Computed values

Within DFT (r2SCAN), tetragonal DyCu₂Ge₂ (#139) is found to have a volume per atom of 16.6 A^3/atom.
Within DFT (r2SCAN), Ti6ZnGa (Pmm2) is found to have a volume per atom of 16.5 A^3/atom.
monoclinic W₃Al₂GeSi₃ (#5) was studied in DFT (r2SCAN), where its volume per atom equals 14.2 A^3/atom.
orthorhombic YMg₄Pd (#51) was studied in DFT (r2SCAN), where its volume per atom equals 22.4 A^3/atom.
rhombohedral Sr₃Ga₂O₆ (#166) was studied in hybrid DFT (HSE06), where its volume per atom equals 16.2 A^3/atom.
Cu3Be (P4/mmm) was studied in DFT (r2SCAN), where its volume per atom equals 10.5 A^3/atom.
tsumoite (bismuth monotelluride) was studied in vdW-DF-cx, where its volume per atom equals 33.9 A^3/atom. In experiments on it, the volume is 33.89 Å³/atom (diffraction).
Na2Mn(SO4)2 (C2/c) was studied in r²SCAN+U, where its volume per atom equals 12.2 A^3/atom.
tetragonal CuAu₅Si (#123) was studied in DFT (r2SCAN), where its volume per atom equals 16.8 A^3/atom.
NaIn7Te4Se16 (I-4) was studied in r²SCAN+rVV10, where its volume per atom equals 28.3 A^3/atom.
double perovskite Ca2MnReO6 (P21/c) was studied in DFT (r2SCAN), where its volume per atom equals 11.7 A^3/atom.
rhombohedral MnZr(BO₃)₂ (#148) was studied in r²SCAN+U, where its volume per atom equals 10.4 A^3/atom.
Within r²SCAN+rVV10, monoclinic Sr₃Ga₂ (#15) is found to have a volume per atom of 32.0 A^3/atom.
Within r²SCAN+U, monoclinic Sr₂GdMoO₆ (#14) is found to have a volume per atom of 14.2 A^3/atom.
Within DFT (r2SCAN), tetragonal NdCo₉Si₄ (#140) is found to have a volume per atom of 12.2 A^3/atom.
Within r²SCANh, Cu2CdO4 (I41/a) is found to have a volume per atom of 10.6 A^3/atom.
La3NdHf4O14 (R-3m) was studied in DFT (r2SCAN), where its volume per atom equals 14.1 A^3/atom.
HfTiRe (Imma) was studied in DFT (r2SCAN), where its volume per atom equals 17.6 A^3/atom.
Within DFT (r2SCAN), tetragonal UFeRh₂ (#123) is found to have a volume per atom of 15.8 A^3/atom.
triclinic Hg₇Cd₈MoSe₈S₈ (#1) was studied in r²SCAN+rVV10, where its volume per atom equals 26.9 A^3/atom.
Within DFT (r2SCAN), orthorhombic MgHf₃N (#63) is found to have a volume per atom of 17.8 A^3/atom.
Within r²SCAN+rVV10, tetragonal MnGaGe (#129) is found to have a volume per atom of 15.7 A^3/atom.
Within DFT (r2SCAN), triclinic Sr₂₄GaIr₇O₄₈ (#2) is found to have a volume per atom of 14.1 A^3/atom.
Within DFT (r2SCAN), trigonal Hf₃C₂O (#164) is found to have a volume per atom of 12.3 A^3/atom.